CuAu-ordered Ga2SbAs in P-4m2; GGA-PBEsol; V/N 25.8 Å³/atom
In2AlP2As in P3m1; GGA-PBE; elastic constant C13 32.97 GPa; elastic constant C33 122.2 GPa; elastic constant C44 28.22 GPa
ZrRuV in P6̄2m; GGA-PBE; V/N 16.9 Å³/atom
rock-salt TiN in Fm-3m, (110) surface, 6.0 Å film; BLYP; workfunction 3.11 eV; vs measured: TiN (Fm-3m): work function 3.74 eV (approximate value)
dihafnium sulfide in P6₃/mmc, point defect V_Hf⁰, Hf-rich limit, 24-atom supercell; PET-MAD-S 1.6 (machine-learned potential); formation energy E_f 2.78 eV
Ga2AlPAs2 in P3m1; DFT-LDA; computed band gap Eg 0.79 eV
In₃GaN₄ in Pm; PET-MAD-S 1.6 (machine-learned potential); heat of formation -0.22 eV per atom
2H-SiGe; GGA-PBE; heat of formation 0.05 eV per atom
Mg₅ZnO₆ in P6̄m2, point defect V_O⁰ (site 1 of 4), 36-atom cell, chemical potentials of the pure elements; r2SCAN meta-GGA; formation energy E_f 7.06 eV
Mg₆O₄SeS in P3̄m1; DFT-LDA; average DOS within approximately ±0.4 eV of the Fermi level 0.052 states/eV per atom
TaMoSe2Te2 in P3m1, Bi substituting for Mo, 1 in 4; rev-vdW-DF2; substitution energy 3.28 eV
HgSbTe2 in P-6m2, (11-20) surface, 5.2 Å film; GGA-PBE (remark: doubtful); average DOS within approximately ±0.2 eV of the Fermi level 0.470 states/eV per atom
L12 FeNi3 in Pm-3m, (111) surface, 8.1 Å film; GGA-PBEsol (remark: doubtful); density of states at the Fermi level 0.842 states/eV per atom; spin polarization around the Fermi energy -66.96 %
Al₇P₆As in Cm, point defect V_Al⁰ (site 4 of 7), 42-atom simulation cell; DFT-LDA; computed max. energy gap near EF 1.081 eV; computed electronic gap between occupied and empty levels 0.000 eV
TiWN in P3m1, (11-20) surface, 4.5 Å film; GGA-PBEsol; surface energy γ 2.94 J m-2
Al3In3SbAs4P in Cm; GGA-PBEsol; hole effective mass (harmonic mean over directions) 0.172 m0; Hill-averaged shear modulus GH 31.24 GPa; Hill-averaged Young's modulus 80.32 GPa; Γ-point frequency of the computational cell's topmost phonon branch 400.8 cm-1; mixing energy relative to In₆SbAs₄P and Al₆SbAs₄P in the Cm structure 2.715 meV per atom; polycrystalline Poisson's ratio ν (Hill average) 0.285
CsFe₂SiAs in I4mm; GGA-PBEsol; heat of formation -0.13 eV per atom
alpha-elemental bismuth, (112̄0) slab, 6.9 Å thick layer; PET-OMat-S (machine-learned potential); surface energy γ 0.52 J m-2; vs measured: Bi (phase not stated): mean surface energy 0.55 J/m² (523 K)
hafnium zirconate in P2₁/m; SevenNet-0 (machine-learned potential); heat of formation -3.43 eV per atom
zincblende mercuric telluride; SevenNet-l3i5 (machine-learned potential); Hill-averaged shear modulus GH 12.03 GPa; Hill-averaged Young's modulus 32.21 GPa; elastic constant C11 42.10 GPa; elastic constant C12 29.03 GPa; elastic constant C44 18.08 GPa; polycrystalline Poisson's ratio ν (Hill average) 0.339; vs measured: shear modulus 14.6 GPa (290 K, Hill average from single-crystal stiffnesses), Young's modulus 39.4 GPa (290 K, Hill average from single-crystal stiffnesses), C11 53.6 GPa (zinc blende, 300 K), C12 38.1 GPa (zincblende, 290 K), C44 20.4 GPa (single crystal, 290 K), Poisson's ratio 0.344 (isotropic average of measured elastic constants)
ScGeSbTe4 in R3m, sheet, 2 layers; RPBE (remark: doubtful); ionisation energy 4.44 eV
ZrSnSe3Te in P3m1, Bi substituting for Sn, 1 in 4; rev-vdW-DF2 (remark: doubtful: it includes the strain energy of another functional's geometry); substitution energy 0.51 eV
PdNi2 in P-3m1, (11-20) surface, 4.0 Å film; vdW-DF-cx; net magnetization 0.63 μB/atom
AuCu₃Sn₄ in C2/m, (010) slab, 8.4 Å thick layer; GGA-PBEsol; surface energy γ 0.95 J m-2